Simulation summary

Ta3Ni2 in I4/mmm by DFT-PBEsol -> min. optical phonon freq. at Γ (imag. as negative) 102.8 cm⁻¹
WZn in P21/m by DFT-r2SCAN (remark: doubtful) -> average Fermi velocity 5.175 10⁵ m/s
CaPd2P4 in I4/mmm, on the lattice of BaPd2P4 by DFT-HSE06 -> min. optical phonon freq. at Γ (imag. as negative) 28.00 cm⁻¹
CsMgH3 in R-3m by DFT-r2SCAN -> a-axis length 6.232 Å, c-axis length 22.25 Å, crystal density 3.199 g/cc, average distance from each atom to its closest neighbor 2.229 Å, mean interatomic distance between cesium and its 12 nearest neighbouring atoms 3.168 Å; vs lab value: a = 6.252, c = 22.382 Å (X-ray and neutron powder diffraction at ambient conditions)
Ag4SrSb2 in R-3m, on the lattice of Ag4SrAs2 by DFT-PBEsol (remark: without LO-TO splitting) -> top zone-centre optical mode 191 cm⁻¹
Ta2Co2Ir3Rh in Fmmm by DFT-HSE06 -> near-Fermi-level density of states (DOS, window half-width ≈ 0.2 eV) 0.274 states/eV per atom
CdZn4Te5 in P3m1, -2% biaxial strain in the (0001) plane by DFT-PBEsol -> volume per atom 28 Å^3/atom
B3As2Sb in P3m1 by DFT-r2SCAN (remark: without LO-TO splitting) -> top zone-centre optical mode 697 cm⁻¹
Ca2Fe3CoSi2P2 in C2 by DFT-PBEsol -> longitudinal acoustic velocity (polycrystalline average) 7.066 km s⁻¹, polycrystalline shear wave velocity 4.336 km s⁻¹, θ_D^el 589.1 K
carborundum in P3m1, +3% uniaxial strain along [11-20], other dimensions held by AM05 -> strain-induced change in total energy 13.71 meV/atom, σ_uniaxial (tensile > 0) 13.88 GPa
Al4LaY in F-43m by DFT-PBEsol -> near-Fermi-level density of states (DOS, window half-width ≈ 0.2 eV) 0.673 states/eV per atom
La2Au3Ga in Pmm2 by DFT-HSE06 -> ΔE_f -0.9 eV atom⁻¹
PtNiSi4 in R-3m by DFT-PBEsol (remark: without LO-TO splitting) -> top zone-centre optical mode 368 cm⁻¹
W2Nb in Cmcm, -2.4% biaxial strain in the (100) plane by DFT-r2SCAN -> longest Nb bond length in the first coordination shell 2.784 Å, strain perpendicular to the (100) plane 1.977 %
NbPt2S3Se3 in P3m1 by vdW-DF -> volume per atom 23 Å^3/atom
CdZnO2 in P63/mmc by r2SCANh -> theoretical E_g^dir 1.663 eV